Simulation summary

GFN1-xTB (tight binding) run on PbSi2N4 (#9) (remark: without LO-TO splitting) finished: maximum zone-center phonon frequency (no LO-TO splitting) = 929 cm-1
PBE+D3(BJ) run on W2Mo2S7Se (#156), +2% biaxial strain in (0001), no Poisson relaxation finished: average distance from each atom to its closest neighbor = 2.429 Å, min. Se–1NN distance = 2.535 Å, maximum first-shell bond length around selenium = 2.535 Å
rev-vdW-DF2 run on In7GaWSe7 (#156) finished: formation energy from the elements = -0.2 eV atom⁻¹
HSEsol run on Pb3Ti2SnO9 (P4/mmm), at 6 GPa finished: calculated band gap = 2.9 eV
PBEsol run on K2Ge2CS (P3m1) (remark: doubtful: it includes the strain energy of another functional's geometry) finished: formation energy from the elements = 0.2 eV atom⁻¹
MACE-MPA-0 (machine-learned potential) run on B20 nickel monosilicide finished: K_0 = 188 GPa [experiment: bulk modulus = 161 GPa (powder, diamond anvil cell XRD at room temperature)]
r²SCAN run on rock-salt HfN (Fm-3m) (remark: without LO-TO splitting) finished: maximum zone-center phonon frequency (no LO-TO splitting) = 500 cm-1
PET-MAD-S 1.6 (machine-learned potential) run on Ba2Ta2O7 (Fd-3m) finished: mean atomic volume = 15 Å³/atom
PBEsol run on ScAl3O6 (#148) finished: lowest optical-branch frequency at the BZ center (negative for an imaginary mode) = 177.3 cm-1, one-third of the trace of the high-frequency dielectric tensor = 3.574, directionally averaged long-wavelength refractive index = 1.891, Δn (n_e − n_o) = -0.127
r²SCAN run on B2 AuZn finished: mean atomic volume = 16 Å³/atom [experiment: volume = 15.48 Å³/atom (diffraction)]
PBE run on Na2GeO2 (#15) finished: mean atomic volume = 18 Å³/atom
PBEsol run on fluorite-type strontium fluoride, (110)-plane biaxial strain: +2.4% finished: lowest optical-branch frequency at the BZ center (negative for an imaginary mode) = 184.5 cm-1, one-third of the trace of the high-frequency dielectric tensor = 2.261 [experiment: unstrained SrF2 (Fm-3m): electronic permittivity = 2.08 (square of refractive index, labelled sodium D line)]